{"compound": "CaLa(O2)2F", "space_group": "Cmcm, #63", "method": "r2SCAN", "Raman shift of the strongest line above 50 cm⁻¹ [cm-1]": 875, "dS/dΩ of the strongest Raman line with ω > 50 cm⁻¹ [10⁻⁹ per cm and steradian]": 124.2, "total Raman dS/dΩ (non-LO modes with ω > 50 cm⁻¹) [10⁻⁹ per cm and steradian]": 316.9, "fraction of the total integrated Raman intensity in the strongest peak [%]": 39, "highest Γ-point phonon frequency without LO–TO splitting [cm-1]": 880}
{"compound": "RuAs4", "space_group": "C2/m, #12", "method": "r²SCAN+rVV10", "E_form [eV per atom]": -0.25}
{"compound": "tetratitanium heptaoxide", "space_group": "P1, #1", "system": "gap: own, wavelength: 589, thickness: 30", "method": "r²SCAN+U with independent particles and r²SCAN+U's gap", "spread of the absorption onset energy E_onset between polarisations [eV]": 0.02, "optical absorption coefficient α at 589 nm [per μm]": 6.19, "photovoltaic efficiency limit for an absorber thickness of 30 nm [%]": 9.2, "ε∞ (IPA)": 9.17}
{"compound": "MnSi4Te2", "space_group": "P-3m1, #164", "method": "r²SCAN+rVV10", "E_form [eV per atom]": -0.09}
{"compound": "Gd3ZnO (310)", "space_group": "Pm-3m, #221", "method": "r2SCAN", "surface energy [J/m²]": 1.02}
{"compound": "Zn2Ti3O8", "space_group": "P-1, #2", "method": "PBE0", "static dielectric constant κ": 30.2}
{"compound": "Bi2Sb2Te", "space_group": "R-3m", "system": "(0001) surface", "method": "r²SCAN+rVV10", "remark": "perhaps lowered by a distortion", "surface energy [J/m²]": 0.45}
{"compound": "AsTe2", "space_group": "C2, #5", "method": "HSE06", "calculated electronic band gap [eV]": 0.53}
{"compound": "ordered Na0.5Li0.5Zn2InTe4", "space_group": "P-42m, #111", "system": "wavelength: 470, thickness: 400, diameter: 20, bias: 0.8, gap: HSE06, bands: semilocal", "method": "HSE06, with r²SCAN's spin-orbit correction", "calculated bandgap of the photodiode absorber [eV]": 1.71}
{"compound": "Bi6Mo2TeO18", "space_group": "P1, #1", "method": "r2SCAN", "magnetic moment per atom [μB per atom]": 0.00}
{"compound": "NaSr2C6S2", "space_group": "P3m1", "method": "r2SCAN", "calculated density [g/cc]": 3.04, "ΔE vs. competing phases [meV atom⁻¹]": 25, "cohesive energy of the solid [eV per atom]": 5.98, "N(EF) [per eV per atom]": 0.14}
{"compound": "beryllium telluride", "space_group": "P63mc, #186", "method": "r2SCAN", "r2SCAN-BTE phonon thermal conductivity at 300 K, maximised over all directions [W m-1 K-1]": 58.96}
{"compound": "ordered Cd0.25Zn0.75SiAs2", "space_group": "P-4, #81", "method": "HSE06, on the structure from r²SCANh, of the electrons alone, at long wavelengths", "refractive index from the HSE06 hybrid functional": 3.215, "HSE06-calculated refractive-index anisotropy Δn": 0.018}
{"compound": "TiRuAl2Si2", "space_group": "F222, #22", "method": "r2SCAN", "remark": "the magnetic order is undecided", "maximum magnetic moment on an individual atom [μ_B]": 0.26, "saturation magnetization [T]": 0.08, "Fermi-level spin polarization magnitude [%]": 30, "energy advantage of parallel spin alignment over the best alternative arrangement [meV per magnetic atom]": 2}
{"compound": "beta-indium(II) selenide", "system": "temperature: 300", "method": "HSE06+D3", "largest principal value of the lattice thermal conductivity tensor at 300 K (HSE06, phonon BTE) [W m-1 K-1]": 11.12, "direction-averaged LTC in the isotopically pure limit at 300 K (phonon BTE at the HSE06 level) [W m-1 K-1]": 8.28, "relative contribution of four-phonon processes to the scattering of heat-carrying modes at 300 K, from the Boltzmann transport equation with HSE06 [%]": 16.8, "phonon mean free path at 50% cumulative lattice thermal conductivity at 300 K (BTE, HSE06) [nm]": 85.5, "lattice contribution to the a-axis thermal conductivity at 300 K (HSE06 + BTE) [W m-1 K-1]": 11.12, "lattice thermal conductivity κb at 300 K from HSE06 BTE calculations [W m-1 K-1]": 11.12, "measured": "InSe (R3m): thermal conductivity 8.5 W/(m K) (in the basal plane, 295 K, beam-offset time-domain thermoreflectance)"}
{"compound": "AgMgBeAlTe4", "space_group": "I-4, #82", "method": "r²SCAN+rVV10", "bulk modulus [GPa]": 49}
{"compound": "TbAlB4", "space_group": "Cmmm, #65", "method": "r2SCAN", "calculated density [g/cc]": 6.19, "ΔE vs. competing phases [meV atom⁻¹]": 16, "N(EF) [per eV per atom]": 0.11}
{"compound": "Cu5S2Cl3", "space_group": "P3m1, #156", "method": "r2SCAN", "E_form [eV per atom]": -0.49}
{"compound": "NbWO5", "space_group": "C2/c, #15", "method": "r²SCAN+U", "magnetic moment per atom [μB per atom]": 0.00}
{"compound": "Rb4Ga4Ge19", "space_group": "P-43n, #218", "system": "temperature: 300", "method": "Boltzmann equation in PET-MAD, on a structure that the potential relaxed and DFT didn't", "average κL at 300 K (MLIP, BTE) [W m-1 K-1]": 1.95, "largest principal value of the lattice thermal conductivity tensor at 300 K (machine learning interatomic potential, phonon BTE) [W m-1 K-1]": 1.95, "smallest principal value of the MLIP-based BTE lattice thermal conductivity tensor at 300 K [W m-1 K-1]": 1.95, "ratio of maximum to minimum directional lattice thermal conductivity at 300 K from the Boltzmann transport equation with a machine learning interatomic potential": 1.00, "orientation-averaged phonon thermal conductivity at 300 K excluding phonon-isotope scattering (BTE with MLIP force constants) [W m-1 K-1]": 1.99, "MLIP-BTE average phonon linewidth normalized by frequency at 300 K [%]": 2.21}
{"compound": "LiNO3", "space_group": "R-3c", "method": "rev-vdW-DF2", "volume [Å^3/atom]": 9.6}
{"compound": "ZrNb2", "space_group": "P-3m1, #164", "system": "spin-orbit: if heavy", "method": "r²SCAN with the coupling to phonons", "Sommerfeld constant from r2SCAN with any spin-orbit coupling correction included [mJ/(mol K²)]": 23.56}
{"compound": "potassium metaborate", "space_group": "R-3c, #167", "method": "r2SCAN", "volume [Å^3/atom]": 14.2, "measured": "volume 14.37 Å³/atom (diffraction)"}
{"compound": "ThMoTcGe2", "space_group": "I-4m2, #119", "method": "PBEsol", "E_form [eV per atom]": -0.37}